Computed values

We ran MACE-MPA-0+D3(BJ) (machine-learned potential) on Y2GeSiO7 in Cm (-1% strain applied along the [001] axis) and found that its volume is 13.7 Å³ per atom.
When cubic BaTiO3 is calculated with r2SCAN meta-GGA, the volume is 12.9 Å³ per atom. In experiments on it, the volume is 12.86 Å³/atom (diffraction).
When SnGeTe2 in R3m (+1% biaxial strain in the (0001) plane) is calculated with DFT (PBEsol), the volume is 28.9 Å³ per atom.
When Sb4SeTe5 in P1 ((010)-plane biaxial strain: -1%) is calculated with r2SCAN+D3(BJ), the volume is 31.4 Å³ per atom.
When sodium lithium sulfide (NaLiS2) in P63/mmc is calculated with DFT (PBEsol), the volume is 19.1 Å³ per atom.
We ran DFT-LDA on CaGaGeH in P3m1 and found that its volume is 16.4 Å³ per atom. Experimentally, CaGaGeH (P3m1) has a volume of 17.90 Å³/atom (diffraction).
We ran DFT (PBE) on cadmium manganese selenide (CdMnSe2) in P-3m1 (remark: not the ground state) and found that its volume is 22.1 Å³ per atom.
When perovskite KZnF3 in Pm-3m is calculated with WC, the volume is 13.3 Å³ per atom. In the lab, it shows a volume of 13.29 Å³/atom (diffraction).
We ran r2SCAN meta-GGA on wurtzite InP in P63mc and found that its volume is 25.7 Å³ per atom. When InP (F-43m) is measured, the volume is 25.41 Å³/atom (diffraction).
When BiSbSe2Te in R3m (-2% uniaxial strain along [1-100]) is calculated with PET-OMAD-S+D3(BJ) (machine-learned potential), the volume is 27.0 Å³ per atom.
When Ga3AlNSb3 in P3m1 is calculated with DFT (PBE), the volume is 25.5 Å³ per atom.
We ran DFT-LDA on indium aluminum oxide (InAlO3) in R32 and found that its volume is 10.3 Å³ per atom.